First-principles data

hybrid DFT (HSE06) gives Bi<sub>3</sub>SbS<sub>6</sub> (space group P2<sub>1</sub>/m) a calculated least direct gap of 1.63 eV.
hybrid DFT (HSE06) predicts that ZnHg<sub>2</sub>S<sub>3</sub> (space group Cmc2<sub>1</sub>) has a calculated least direct gap of 1.29 eV.
hybrid DFT (HSE06) predicts that Hf3GeO8 (space group I-42m) has a calculated least direct gap of 6.57 eV, a density of 9.44 g/cm³ and an energy above competing phases of 16 meV/atom.
hybrid DFT (HSE06) predicts that Gd4TiO4Se4 (space group C2/m) has a calculated least direct gap of 1.40 eV. Measurements on it find a band gap of 0.38 eV (polycrystal, transport gap).
hybrid DFT (HSE06) gives Cu2InBSe4 (space group I-4) a calculated least direct gap of 1.77 eV, a calculated band gap with spin-orbit coupling of 1.68 eV, a density of 5.67 g/cm³ and an energy above competing phases of 24 meV/atom.
hybrid DFT (HSE06) gives ZnCa<sub>2</sub>AsN (space group P2<sub>1</sub>/m) a calculated least direct gap of 1.58 eV, a calculated band gap with spin-orbit coupling of 1.45 eV, a density of 3.94 g/cm³ and an energy above competing phases of -35 meV/atom.
r2SCAN+U predicts that ZrV2O7 (space group Pa-3) has a calculated least direct gap of 3.04 eV and a calculated band gap with spin-orbit coupling of 3.01 eV. In experiments on it, the optical gap is 2.05 eV (ceramic, 298 K, UV-vis absorption).
hybrid DFT (HSE06) predicts that wurtzite-derived Mg<sub>2</sub>SbN<sub>3</sub> has a calculated least direct gap of 2.70 eV.
hybrid DFT (HSE06) predicts that BiClF<sub>2</sub> (space group P2<sub>1</sub>/m) has a calculated least direct gap of 5.06 eV.
hybrid DFT (HSE06) predicts that Cd2Ge2Sb3P (space group C2) has a calculated least direct gap of 0.44 eV and a calculated band gap with spin-orbit coupling of 0.32 eV.
hybrid DFT (HSE06) predicts that K3GaO3 (space group C2/m) has a calculated least direct gap of 4.33 eV and a calculated band gap with spin-orbit coupling of 4.33 eV.
hybrid DFT (HSE06) gives PbTl<sub>2</sub>O<sub>4</sub> (space group Fd-3m) a calculated least direct gap of 2.28 eV.
hybrid DFT (HSE06) gives LiSbO<sub>3</sub> (space group R3c) a calculated least direct gap of 3.89 eV and a calculated band gap with spin-orbit coupling of 3.78 eV.
hybrid DFT (HSE06) predicts that AgAcOS (space group P4/nmm) has a calculated least direct gap of 2.19 eV and a calculated band gap with spin-orbit coupling of 2.12 eV.
hybrid DFT (HSE06) predicts that cubic AlN (space group F-43m) has a calculated least direct gap of 5.55 eV. Experimentally, AlN (F-43m) has a smallest direct gap of 5.93 eV (film, spectroscopic ellipsometry).
hybrid DFT (HSE06) predicts that VAl<sub>2</sub>O<sub>5</sub> (space group Cmcm) has a calculated least direct gap of 2.26 eV.
hybrid DFT (HSE06) predicts that sulvanite-type VCu<sub>3</sub>Te<sub>4</sub> (space group P-43m) has a calculated least direct gap of 1.34 eV.
HSEsol gives Cd<sub>2</sub>SeS (space group P3m1) a calculated least direct gap of 1.63 eV, a calculated band gap with spin-orbit coupling of 1.52 eV, a density of 5.31 g/cm³ and an energy above competing phases of 8 meV/atom.
hybrid DFT (HSE06) predicts that HgBeSi2N4 (space group I-4) has a calculated least direct gap of 3.94 eV.
r2SCAN+U+rVV10 gives MnBr2 (space group P-3m1) a calculated least direct gap of 3.67 eV. In the lab, MnBr2 (P-3m1) shows a band gap of 5.1 eV (film, 2 layers, 1.7 K, scanning tunnelling spectroscopy).
hybrid DFT (HSE06) gives orthorhombic Mg2PbGeN4 (space group Pmn21) a calculated least direct gap of 1.80 eV.
hybrid DFT (HSE06) predicts that ZnBa<sub>2</sub>Se<sub>3</sub> (space group Pnma) has a calculated least direct gap of 2.62 eV.
hybrid DFT (HSE06) gives 9R-BaGeO<sub>3</sub> a calculated least direct gap of 3.90 eV.
r2SCAN+rVV10 predicts that monoclinic ZnAs<sub>2</sub> has a calculated least direct gap of 0.50 eV. As measured, ZnAs2 (P21/c) has a band gap of 0.92 eV.